Benchmark for Cs2O2 (Immm)

Highest zone-center phonon (calculated without LO-TO splitting). Calculations give 844.7 cm⁻¹ with DFT (LDA), 828 cm⁻¹ with r2SCAN+rVV10, 837.3 cm⁻¹ with DFT-PBEsol, 787.9 cm⁻¹ with DFT-PBE, 830.8 cm⁻¹ with PET-MAD-S 1.6 (machine-learned potential), 822 cm⁻¹ with DFT-r2SCAN, 874 cm⁻¹ with DFT-HSE06 and 792.5 cm⁻¹ with SevenNet-l3i5 (machine-learned potential). Measurements give 742.5 cm⁻¹ (powder, Raman).

Volume. Calculations give 28.35 Å³/atom with BLYP+D3, 27.74 Å³/atom with SevenNet-l3i5 (machine-learned potential), 27.63 Å³/atom with DFT-PBE, 24.1 Å³/atom with vdW-DF-C09, 26.3 Å³/atom with DFT-r2SCAN, 25.42 Å³/atom with r2SCAN+rVV10, 28.4 Å³/atom with MACE-MPA-0 (machine-learned potential), 26.75 Å³/atom with DFT-HSE06, 26.42 Å³/atom with PBE+D3(BJ), 25.39 Å³/atom with DFT-PBEsol, 27.28 Å³/atom with CHGNet 0.3.0 (machine-learned potential), 29.07 Å³/atom with BLYP, 23.87 Å³/atom with DFT (LDA) and 25.11 Å³/atom with PET-OMAD-S (machine-learned potential). Measurements give 26.11 Å³/atom (diffraction).

Density. Calculations give 4.474 g/cm³ with DFT-PBE, 4.87 g/cm³ with DFT-PBEsol, 4.86 g/cm³ with r2SCAN+rVV10, 4.7 g/cm³ with DFT-r2SCAN and 4.62 g/cm³ with DFT-HSE06. Measurements give 4.74 g/cm³ (powder, X-ray density) and 4.7 g/cm³ (orthorhombic).

Formation energy. Calculations give -1.225 eV/atom with r2SCAN+rVV10, -0.967 eV/atom with DFT-HSE06, -1.144 eV/atom with DFT-r2SCAN, -1.129 eV/atom with DFT-PBEsol and -1.245 eV/atom with MACE-MPA-0+D3(BJ) (machine-learned potential). Experiment gives -497.87 kJ/mol, or -1.29 eV/atom (formation enthalpy, 298.15 K) and -120.5 kcal/mol, or -1.306 eV/atom (formation enthalpy).